Computed values

PBEsol predicts that tetragonal V2NbTaO10 in P4, tetragonal has a lattice constant a of 6.789 Å and a lattice constant c of 4.001 Å.

PBE predicts that the (010) surface of orthorhombic chromium diantimonide in Pnnm, orthorhombic (13.8-Å-thick slab) (remark: not the ground state) has a density of states within about 0.2 eV of the Fermi level of 0.590 states/eV per atom, a spin polarisation near the Fermi level of 34.30 % and a largest spin moment on one atom of 3.283 μB.

SCAN gives Te substituting for Cl in Na2HCl in R-3m (under -0.8% of biaxial strain in the (0001) plane ({111} on the underlying cubic axes), 1 in 7) a net spin moment of the cell of 1 μB and a largest spin moment on one atom of 0.353 μB.

PBEsol gives the (110) surface of B2 ruthenium monoaluminide in Pm-3m, cubic (8.5-Å-thick slab) (remark: doubtful: it includes the strain energy of another functional's geometry) a surface energy of 2.5 J/m2.

PBEsol gives the (11-20) surface of hexagonal ordered Hf0.5Zr0.5 in P-6m2, hexagonal (4.8-Å-thick slab) a density of states within about 0.2 eV of the Fermi level of 1.304 states/eV per atom.

HSE06@PBE predicts that Janus SnSSe in P3m1, trigonal has a calculated band gap of 1.4 eV. Measurements on SnSSe (alloy, P-3m1) find a band gap of 1.59 eV (nanostructure, diffuse reflectance).

HSE06@PBE predicts that the (10-10) surface of wurtzite gallium monophosphide (6.6-Å-thick slab) has an electron affinity of 3.5 eV. When GaP (cubic, F-43m) is measured, the electron affinity is 4 eV.

GFN1-xTB (tight binding) predicts that orthorhombic Mo3NbSe8 in Pmm2, orthorhombic has a density of states within about 0.4 eV of the Fermi level of 0.319 states/eV per atom.